With PBE0@PBE, we obtain for CdBeSeTe (P3m1) a calculated electronic band gap of 2.67 eV.

With DFT-PBEsol, we obtain for an InGaAlP3(11-20) slab (P3m1) (5.9 Å film) a calculated electronic band gap of 0.49 eV.

Measurements on bulk Si3N4 (amorphous) find a band gap of 5.0 eV (approximate value). Calculations on a β-Si3N4(0001) slab (5.8 Å film) with hybrid DFT (HSE06) yield a calculated electronic band gap of 3.61 eV.

Calculations on SnGe2N4 (P21/m) with B3LYP yield a calculated electronic band gap of 2.92 eV.

When MgTiO3 (R-3) is measured, the band gap is 3.7 eV (298 K). With hybrid DFT (HSE06), we obtain for geikielite (MgTiO3) (R-3) a calculated electronic band gap of 5.20 eV.

With PBE+D3, we obtain for Zn2GeSiN4 (Pc) a calculated electronic band gap of 2.56 eV.

Calculations on Al2PSb (R3m) with hybrid DFT (HSE06) yield a calculated electronic band gap of 1.13 eV.

In the lab, bulk ZrO2 (tetragonal, P42/nmc) shows a band gap of 5.78 eV (direct). Calculations on a ZrO2(100) slab (P42/nmc) (5.4 Å film) with DFT-PBE yield a calculated electronic band gap of 2.55 eV.

Calculations on an Al2GaP2As(11-20) slab (P3m1) (7.8 Å film) with HSE06@PBE yield a calculated electronic band gap of 1.88 eV.

As measured, Si0.5Ge0.5 (alloy, amorphous) has an optical gap of 1.45 eV (film, hydrogenated a-Si,Ge:H, about 50 at.% Ge, glow discharge, Tauc plot). With WC, we obtain for a zinc-blende SiGe(110) slab (3.9 Å film, hydrogen-capped) a calculated electronic band gap of 2.21 eV.

Calculations on a monoclinic AlNbO4(100) slab (C2/m) (11.7 Å film) with hybrid DFT (HSE06) yield a calculated electronic band gap of 4.87 eV.

Calculations on a GeSnO4(010) slab (Cmmm) (6.6 Å film) with HSE06@PBE yield a calculated electronic band gap of 2.85 eV.

With r2SCAN+rVV10, we obtain for an ultrathin sheet of ZrSnS4 (C2/m) (3 layers) a calculated electronic band gap of 0.57 eV.

Calculations on a GaInPSb(11-20) slab (R3m) (4.2 Å film) with DFT-PBEsol yield a calculated electronic band gap of 1.37 eV.

With PW91, we obtain for thortveitite-type Y2Si2O7 a calculated electronic band gap of 4.88 eV.

With hybrid DFT (HSE06), we obtain for BiSbTe3 (R3m) a calculated electronic band gap of 0.33 eV.

Calculations on BaGa3Au2 (P-3m1) with DFT-PBEsol yield a calculated electronic band gap of 0.00 eV.

When GaP (P63mc) is measured, the band gap is 2.19 eV (nanostructure, film, 10 K, photoluminescence excitation). Calculations on a 2H-GaP(10-10) slab (13.3 Å film) with r2SCAN+D3(BJ) yield a calculated electronic band gap of 1.62 eV.

With HSE06@PBE, we obtain for AlIn2B3N6 (Cm) a calculated electronic band gap of 2.35 eV.

With DFT-PBE, we obtain for Mg2Ag4SiGeTe8 (C2) a calculated electronic band gap of 0.42 eV.

Calculations on Ge4Te3S (R3m) with hybrid DFT (HSE06) (remark: doubtful) yield a calculated electronic band gap of 0.55 eV.

Calculations on the (10-10) surface of NaBaBi (P-62m) (7.4 Å film) with HSE06@PBE yield a calculated electronic band gap of 0.70 eV.

Experiment gives bulk AuGa2 (CaF2 type, Fm-3m) a band gap of 0 eV (a metal, no gap). With DFT-PBEsol, we obtain for a fluorite-type AuGa2(111) slab (3.5 Å film) a calculated electronic band gap of 0.00 eV.

With DFT (r2SCAN), we obtain for HfSSe (P3m1) a calculated electronic band gap of 0.86 eV.

When bulk SiO2 (P42/mnm) is measured, the optical gap is 8.75 eV (single crystal, 290 K, optical absorption threshold). With DFT (r2SCAN), we obtain for a (100) slab of stishovite (SiO2) (P42/mnm) (19.0 Å film) a calculated electronic band gap of 5.21 eV.

Calculations on a Li2TaSbO6(11-20) slab (R-3) (7.8 Å film) with PW91 yield a calculated electronic band gap of 1.97 eV.

Experimentally, LaNi2P2 (I4/mmm) has a band gap of 0 eV (a metal, no gap). With DFT-PBEsol, we obtain for LaNi2P2 (I4/mmm) a calculated electronic band gap of 0.00 eV.

Calculations on GeSiO4 (I41md) with HSE06@PBE yield a calculated electronic band gap of 4.86 eV.

When CuCl (zincblende, F-43m) is measured, the band gap is 3.43 eV (4.2 K, direct). Calculations on wurtzite CuCl (P63mc) with PBE+D3(BJ) yield a calculated electronic band gap of 0.56 eV.

Calculations on an ultrathin sheet of TiSe2 with hybrid DFT (HSE06) yield a calculated electronic band gap of 1.48 eV.

Measurements on bulk GeBiSbTe4 (trigonal, R-3m) find a band gap of 0.2 eV. Calculations on a sheet of GeBiSbTe4 (R3m) (1 layer) with HSE06@PBE yield a calculated electronic band gap of 0.64 eV.

With WC, we obtain for the (100) surface of WMo2 (Fmmm) (4.7 Å film) a calculated electronic band gap of 0.00 eV.